LaCoGe [P4/nmm, no. 129], ferromagnetic order by r2SCAN meta-GGA (remark: doubtful: it relaxed to a cell whose proportions differ from the given one's by over 8%) -> volume 21.1 Å³/atom [measured: LaCoGe (P4/nmm): volume 20.60 Å³/atom (diffraction)]
Mn3Pt [P63/mmc, no. 194] by MACE-MPA-0 (machine-learned potential) -> volume 13.5 Å³/atom [measured: Mn3Pt (Pm-3m): volume 14.08 Å³/atom (diffraction)]